Simulation summary

Mg2SiS4 (space group R-3), no spin
functional: r2SCANh
ΔEf: -1.22 eV per atom

rhombohedral BiI3 (space group R-3)
functional: DD-r2SCANH with spin-orbit coupling
computed band-gap energy: 2.19 eV
experiment: band gap = 1.67 eV

L12 LiAl₃
functional: DFT (PBE)
ρ_calc: 2.24 g/cm3
signed distance to the hull of all other phases (positive above): -6 meV per atom
atomization energy per atom: 3.07 eV per atom
density of states at the Fermi level: 0.33 per eV per atom

CsCo2Te2 (space group Cmmm)
functional: r2SCAN meta-GGA
ΔEf: -0.39 eV per atom

Gd₂MgSn₂ (space group P4/mbm)
functional: r2SCAN meta-GGA
V/N: 27.1 Å³ per atom

zirconia (ZrO₂) (space group Pnma)
functional: r2SCAN meta-GGA
computed band-gap energy: 4.62 eV
experiment: ZrO2 (phase not stated): band gap = 5.8 eV (indirect)

BaCd₂P₂ (space group I4/mmm)
functional: HSE06 hybrid DFT
computed smallest valence-to-conduction band separation at the same k-point: 0.95 eV
experiment: BaCd2P2 (P-3m1): band gap = 1.46 eV (powder, photoluminescence)

TiMnIr₂ (space group Fm3̄m)
functional: r2SCAN+rVV10
ρ_calc: 14.10 g/cm3
signed distance to the hull of all other phases (positive above): -49 meV per atom
atomization energy per atom: 6.66 eV per atom
density of states at the Fermi level: 0.11 per eV per atom